Calculated properties

crystal	space group	case	method	result	lab value
VMoO2 (vanadium molybdenum oxide)	#7	(010)-oriented surface	r2SCAN+U+rVV10	surface energy per unit area 1.69 J m-2	-
perovskite BiO3Sr	-	-	hybrid DFT (HSE06)	V/N 15.4 Å³ per atom	volume = 15.38 Å³/atom (diffraction)
ordered Ga0.75Al0.25Sb	#215	-	DFT (r2SCAN)	ρ 5.17 g/cm³; signed distance to the hull of all other phases (positive above) 2 meV/atom; E_coh 3.03 eV atom⁻¹	-
YIrCd2	Cmcm	-	DFT (r2SCAN)	magnetization M 0.00 μB per atom	-
InSbSi2Te6	#146	-	r2SCAN+rVV10	compression modulus 25 GPa	-
V8GaC4	C2/m	neutral Ga vacancy, Ga-rich	DFT (LDA)	formation enthalpy 3.95 eV	-
NaSrSb (sodium strontium antimonide)	#62	(111)-oriented surface	DFT (r2SCAN)	surface energy per unit area 0.57 J m-2	-
CuIrO4 (copper iridium oxide)	#65	(010)-oriented surface	DFT (r2SCAN)	work function φ 7.20 eV	-
Mg4In	P21/m	-	DFT (r2SCAN)	rigidity modulus 17 GPa; modulus of elasticity 45 GPa	-
Ag7Ga8LiMg16Te32	#121	(110)-oriented surface	DFT (r2SCAN)	surface energy per unit area 0.34 J m-2	-
Pd3Sn2Sb (palladium tin antimonide)	#63	(310)-oriented surface	RPBE	work function φ 4.20 eV	-
Rb8Ta6O19 (rubidium tantalum oxide)	#87	(001)-oriented surface	DFT (r2SCAN)	surface energy per unit area 0.42 J m-2	-